According to PBEsol, a neutral Te monovacancy (site 2 of 4) in Zn$_{3}$STe$_{2}$ (No. 156) (36-atom supercell) has a theoretical widest gap near the Fermi level of 0.213 eV and a theoretical gap between filled and empty levels of 0.213 eV.
At the PBE level, strontium at the potassium position in TiCuKN2 (P-4m2) (x_Sr = 25%) shows a theoretical widest gap near the Fermi level of 0.968 eV and a theoretical gap between filled and empty levels of 0.000 eV.
According to PBE0, a neutral S monovacancy (site 4 of 4) in ordered GaSe$_{0.5}$S$_{0.5}$ (No. 156) (48-atom supercell) has a theoretical widest gap near the Fermi level of 1.754 eV and a theoretical gap between filled and empty levels of 1.754 eV.
At the MS2 level, Sb substituting for S (next to 1 Mg and 3 Zn) in Mg2CdZnS4 (R3m) (1 in 16) (remark: doubtful: the moment doesn't fit the electron count, so bands are partly filled on this k-mesh) shows a theoretical widest gap near the Fermi level of 1.264 eV and a theoretical gap between filled and empty levels of 0.000 eV.
Experimentally, undoped GeTe (R3m) has an optical gap of 0.5 eV. At the PBEsol level, a neutral Te monovacancy in alpha-GeTe (No. 160) (+1% biaxial strain in the (0001) plane, 32-atom supercell) shows a theoretical widest gap near the Fermi level of 0.320 eV and a theoretical gap between filled and empty levels of 0.320 eV.
At the PBEsol level, a neutral Cl vacancy (site 2 of 2) in Cs2PtCl3F3 (Fmm2) (36-atom cell) shows a theoretical widest gap near the Fermi level of 1.040 eV and a theoretical gap between filled and empty levels of 1.040 eV.
When undoped ZnO (zinc blende, F-43m) is measured, the band gap is 3.27 eV. At the PBE+D3(BJ) level, a neutral Li interstitial in ZnO (zinc oxide) (No. 216) (32-atom supercell) shows a theoretical widest gap near the Fermi level of 0.876 eV and a theoretical gap between filled and empty levels of 0.000 eV.
Experiment gives undoped W0.5Mo0.5S2 (alloy, P63/mmc) a band gap of 1.4 eV (photoluminescence at ambient conditions). At the HSE06 level, a substitutional Cl impurity at the S site (next to 3 W) in ordered W$_{0.5}$Mo$_{0.5}$S$_{2}$ (No. 187) (substituted fraction x = 1/16) shows a theoretical widest gap near the Fermi level of 0.800 eV and a theoretical gap between filled and empty levels of 0.000 eV.
According to HSE06@PBE, a neutral As monovacancy (site 2 of 2) in Cs$_{3}$As$_{5}$O$_{9}$ (No. 157) (34-atom supercell) (remark: doubtful) has a theoretical widest gap near the Fermi level of 2.105 eV.
According to LDA (VWN), ordered LiBr$_{0.5}$Cl$_{0.5}$ (No. 74) has a theoretical widest gap near the Fermi level of 5.049 eV and a theoretical gap between filled and empty levels of 5.049 eV.
Experimentally, La2Sn2O7 (Fd-3m) has a band gap of 4.3 eV (pyrochlore). According to r2SCANh, La$_{2}$Sn$_{2}$O$_{7}$ (lanthanum tin oxide) (No. 227) has a theoretical widest gap near the Fermi level of 4.342 eV and a theoretical gap between filled and empty levels of 4.342 eV.
At the PBE0 level, Sb substituting for Se in Zn3SSeTe (P3m1) (1 in 4) (remark: doubtful: the k-mesh, or the interpolation on it, may be too coarse) shows a theoretical widest gap near the Fermi level of 1.302 eV.
At the PBE0@PBE level, a sheet of Sb4Se3Te3 shows a theoretical widest gap near the Fermi level of 1.141 eV and a theoretical gap between filled and empty levels of 1.141 eV.
At the PBEsol level, a substitutional Bi impurity at the S site in Au$_{3}$TaS$_{2}$Te$_{2}$ (No. 35) (-0.8% biaxial strain in the (010) plane (indexed on the ordered cell), 25% Bi doping) shows a theoretical widest gap near the Fermi level of 0.718 eV and a theoretical gap between filled and empty levels of 0.000 eV.
At the SCAN level, a 2D sheet of MoTe$_{2}$ (molybdenum telluride) shows a theoretical widest gap near the Fermi level of 1.253 eV and a theoretical gap between filled and empty levels of 1.253 eV.
According to LDA, a substitutional O impurity at the F site (2-fold site) in KNaMg$_{2}$F$_{6}$ (potassium sodium magnesium fluoride) (No. 123) (16.7% O doping) has a theoretical widest gap near the Fermi level of 4.942 eV and a theoretical gap between filled and empty levels of 0.000 eV.